With GGA-PBEsol, we obtain for V<sub>3</sub>N [P6<sub>3</sub>22] a N(E) within ~0.2 eV of E<sub>F</sub> of 1.132 states/eV per atom.
Experimentally, Sr3Fe2O5 (Immm) has an ordered moment of 2.76 μB (for Fe, at 1.4 K, by neutron diffraction, on a powder). Calculations on Sr3Fe2O5 [Immm] (at 4 GPa) with r²SCAN yield a N(E) within ~0.2 eV of E<sub>F</sub> of 0.222 states/eV per atom, an electron spin polarization in an energy window around E<sub>F</sub> of -68.20 % and a maximum spin magnetic moment on a single atom of 3.210 μ_B.
With HSE, we obtain for Pb2IrO3 [Immm] a N(E) within ~0.2 eV of E<sub>F</sub> of 0.226 states/eV per atom.
With GGA-PBEsol, we obtain for Ti3PtCo2 [P4/mmm] a N(E) within ~0.2 eV of E<sub>F</sub> of 1.104 states/eV per atom, an electron spin polarization in an energy window around E<sub>F</sub> of 17.68 %, a shear modulus (VRH average) of 59.48 GPa, a Young's modulus (Voigt–Reuss–Hill average) of 162.0 GPa, a C<sub>11</sub> of 261.1 GPa and a C<sub>12</sub> of 149.5 GPa.
Calculations on NbZrAg [I4mm] with optPBE-vdW yield a N(E) within ~0.2 eV of E<sub>F</sub> of 0.891 states/eV per atom and a mean Fermi velocity ⟨v<sub>F</sub>⟩ of 3.467 10⁵ m/s.
With GGA-PBEsol, we obtain for CoTe [P6<sub>3</sub>/mmc] a N(E) within ~0.2 eV of E<sub>F</sub> of 0.800 states/eV per atom, a mean Fermi velocity ⟨v<sub>F</sub>⟩ of 3.744 10⁵ m/s, a shear modulus (VRH average) of 58.71 GPa, a Young's modulus (Voigt–Reuss–Hill average) of 153.9 GPa, a C<sub>11</sub> of 219.0 GPa and a C<sub>12</sub> of 99.42 GPa.
With r²SCAN, we obtain for Al<sub>5</sub>P<sub>3</sub>BiSb [R3m] (strained +5.4% in shear between [1-100] and [0001]) a N(E) within ~0.2 eV of E<sub>F</sub> of 0.050 states/eV per atom, a total energy per atom referenced to zero strain of 6.885 meV per atom and a tangential stress of 1.648 GPa.
Calculations on Nb<sub>2</sub>CrMn [Fm-3m] with SCAN yield a N(E) within ~0.2 eV of E<sub>F</sub> of 0.825 states/eV per atom and a mean Fermi velocity ⟨v<sub>F</sub>⟩ of 4.123 10⁵ m/s.
Calculations on Ta<sub>2</sub>MnRu [Fm-3m] with GGA-PBEsol yield a N(E) within ~0.2 eV of E<sub>F</sub> of 1.013 states/eV per atom, a mean Fermi velocity ⟨v<sub>F</sub>⟩ of 2.958 10⁵ m/s, a shear modulus (VRH average) of 80.76 GPa, a Young's modulus (Voigt–Reuss–Hill average) of 220.1 GPa, a C<sub>11</sub> of 362.2 GPa and a C<sub>12</sub> of 218.6 GPa.
Calculations on Al<sub>4</sub>N<sub>2</sub>PSb [Pm] (uniaxial strain ε = +0.5% along [001]) with MGGAC yield a N(E) within ~0.2 eV of E<sub>F</sub> of 0.105 states/eV per atom.
With rVV10+SOC, we obtain for MoVS<sub>2</sub>Se<sub>2</sub> [P-6m2] a N(E) within ~0.2 eV of E<sub>F</sub> of 0.409 states/eV per atom, a maximum spin magnetic moment on a single atom of 0.793 μ_B and a maximum on-site orbital magnetic moment (absolute value) of 0.008 μ_B.
With r²SCAN, we obtain for TaNb<sub>2</sub>Co<sub>2</sub>Mo [Cmmm] a N(E) within ~0.2 eV of E<sub>F</sub> of 0.866 states/eV per atom.
Calculations on V<sub>2</sub>CGe [R3m] with LDA (VWN) yield a N(E) within ~0.2 eV of E<sub>F</sub> of 0.674 states/eV per atom and a mean Fermi velocity ⟨v<sub>F</sub>⟩ of 3.018 10⁵ m/s.
With r²SCAN, we obtain for orthorhombic WP<sub>2</sub> (-2% isotropic strain within the (001) plane) a N(E) within ~0.2 eV of E<sub>F</sub> of 0.148 states/eV per atom, a total energy per atom referenced to zero strain of 16.06 meV per atom and an average of the two in-plane principal stresses (tension taken as positive) of -8.957 GPa.
Calculations on Pb<sub>3</sub>SnS<sub>2</sub>Te<sub>2</sub> [P3m1] (under 6 GPa) with vdW-DF3-opt2 yield a N(E) within ~0.2 eV of E<sub>F</sub> of 0.371 states/eV per atom.
With rVV10, we obtain for TaWS2Se2 [P3m1] (+1% biaxial strain in the (0001) plane) a N(E) within ~0.2 eV of E<sub>F</sub> of 0.470 states/eV per atom, a total energy per atom referenced to zero strain of 2.795 meV per atom and an average of the two in-plane principal stresses (tension taken as positive) of 2.163 GPa.